Within PBEsol, RuCoNiAl6 in Imm2 is found to have a density of states within about 0.2 eV of the Fermi level of 0.552 states/eV per atom. rhombohedral VSr$_3$LiO$_6$ in R$\bar{3}$c, No. 167 was studied in r2SCAN, where its net moment equals 0.00 μB per atom. orthorhombic iron monoboride (FeB) in Cmcm, No. 63 was studied in PBE, where its density of states at the Fermi level equals 0.772 states/eV per atom, its mean Fermi velocity equals 2.935 10⁵ m/s, its spin polarisation near the Fermi level equals -41.57 % and its largest spin moment on one atom equals 1.385 μB. In experiments on FeB (Pnma), the ordered moment is 1.1 μB (for Fe, 4 K, magnetisation). Within PBE+D3(BJ), trigonal Se in P3221 (at 2 GPa) (remark: without LO-TO splitting) is found to have a top optical phonon of 201 cm⁻¹. As measured, Se (trigonal, P3121) at ambient pressure has a highest zone-centre phonon of 233 cm⁻¹ (vibrational spectroscopy). Within WC, tetragonal CdMgTe$_2$ in I$\bar{4}$2d, No. 122 is found to have a calculated band gap of 1.48 eV. GaAlO3 in R3c was studied in AM05, where its volume equals 9.1 Å³ per atom. Within PBE, cubic MnFe in Pm$\bar{3}$m, No. 221 (at 10 GPa) (remark: without LO-TO splitting) is found to have a top optical phonon of 269 cm⁻¹. Within GFN1-xTB (tight binding), SiGe in P-3m1 (+1.6% biaxial strain in the (11-20) plane) is found to have a lowest optical phonon at the zone centre (negative if imaginary) of 71.27 cm⁻¹.